Calculated properties

formula; space group; system; measured; theory; computed band gap [eV]
MnFe2PdNi2; -; thin film exposing the (110) face, roughly 7 Å in thickness, outermost Mn sites occupied by Pt; -; HSE06; 0.00
(100) Li2InSbSe4 surface; I-4m2, #119; 11.1 Å thick; -; HSE06; 0.39
La4Sc; -; thin film exposing the (110) face, ~8 Å thick ({100} of the parent cubic lattice), outermost La replaced by Y; -; HSE06; 0.00
(11-20) Sr2TeBr2 surface; P-3m1, #164; 7.1 Å thick; -; HSE12; 3.31
(11-20) In3GaAs4 surface; P3m1, #156; 10.5 Å thick; bulk In0.75Ga0.25As (alloy, F-43m): band gap = 0.57 eV (12 K, band-to-band photoluminescence peak); r²SCAN+D4; 1.22
BaZnS2; P42/m, #84; -; -; DSH; 4.30
PdCuAl2; Fm-3m; (110) surface, 10.6 Å film; -; HSE06; 0.00
(10-11) TaZn3 surface; P63/mmc, #194; 9.4 Å thick; -; r²SCAN; 0.00
(001) Zr2Nb surface; P4/nmm, #129; 11.3 Å thick; -; optPBE-vdW; 0.00
(110) CaYPt2 surface; P4/mmm, #123; 4.9 Å thick; -; HISS+SOC; 0.00
ScZrGa4; Imm2; (010) surface, 13.1 Å film; -; HSE12; 0.00
InAl2NAs2; P3m1; (11-20) surface, 7.7 Å film; -; PBEsol; 0.92
(100) VW3N4 surface; Imm2, #44; 7.1 Å thick; -; r²SCAN; 0.00
(100) Ag7Cu2 surface; C2/m, #12; 8.6 Å thick; -; HSE06; 0.00
(100) Ba2MgP2 surface; Cmc21, #36; 4.4 Å thick; -; HSE06; 1.56
ZnHfN2; P3m1, #156; -; -; PBEsol; 2.18